Within r2SCAN meta-GGA, P_C in HfZrCN (I-4m2) (1 of 8 replaced) is found to have an electronic density of states near the Fermi level (within about 0.4 eV) of 0.244 states/eV per atom.
Within HISS, BaSrHfS4 (Cmmm) (remark: doubtful) is found to have a harmonic average of the effective mass of holes over crystal directions of 0.798 mₑ.
Within r2SCAN meta-GGA, HfTa2Ge2 (P4/mbm) is found to have a length of lattice vector a of 6.953 Å and a lattice parameter c of 3.533 Å.
Within SOGGA, ZrTa2Si2 (P4/mbm) (remark: doubtful: it includes the strain energy of another functional's geometry) is found to have a heat of formation of -0.8 eV per atom.
Fe2Cu4AlIn7 (C2) was studied in r2SCAN meta-GGA, where its heat of formation equals 0.1 eV per atom.
Within HSE06 hybrid DFT, Mg substituting for Al in TiCu2Al (Fm-3m) (1 in 8) is found to have a ΔE_sub of 0.9 eV.
Mn_Ge in tungsten digermanide (I4/mmm) (1 of 18 replaced) was studied in r2SCAN meta-GGA (remark: doubtful: it includes the strain energy of another functional's geometry), where its ΔE_sub equals 0.1 eV.
Within HSE06 hybrid DFT, a neutral H interstitial in WMo2AlN4 (P3m1) (32-atom cell) is found to have an electronic density of states near the Fermi level (within about 0.4 eV) of 0.365 states/eV per atom.
Within PET-OMAD-S (machine-learned potential), Zn_Ag in LaPt4Ag (F-43m) (1 of 8 replaced) is found to have a ΔE_sub of -0.5 eV.
Within r2SCAN meta-GGA, the (11-20) surface of InGa3AsSb3 (R3m) (4.3 Å film) is found to have an E_vac − E_VBM of 5.2 eV.
InSn5Ge6Si4 (P1) (middle pair) was studied in SOGGA (remark: doubtful: it includes the strain energy of another functional's geometry), where its defect pairing energy (negative when pairing is favourable) equals 0.157 eV.
The (001) face of beta-BFO (film thickness 5.4 Å) was studied in GGA-PBEsol (remark: not the ground state), where its highest spin moment of any atom equals 3.078 Bohr magnetons.
Hg_Au in a sheet of SnAu2F8 (1 of 6 replaced) was studied in r²SCAN+rVV10, where its electron affinity χ equals 7.8 eV.
Within GGA-PBEsol, neutral Al_i in BaZnGa2Al (I-4m2) (25-atom cell, chemical potentials of the pure elements) is found to have a defect formation enthalpy ΔHf of 2.2 eV.
Na_Sr in SrBi2O4 (C2/m) (1 of 4 replaced) was studied in HSE06+D3(BJ), where its calculated largest gap near EF equals 2.569 eV, its calculated occupied-unoccupied gap equals 1.012 eV, its total spin moment per cell equals 1 Bohr magnetons and its highest spin moment of any atom equals 0.513 Bohr magnetons.
Within r2SCAN meta-GGA, SrAu2Ge2 (Fmmm) is found to have a V/N of 21 Å^3/atom. When SrAu2Ge2 (I4/mmm) is measured, the volume is 21.05 Å³/atom (diffraction).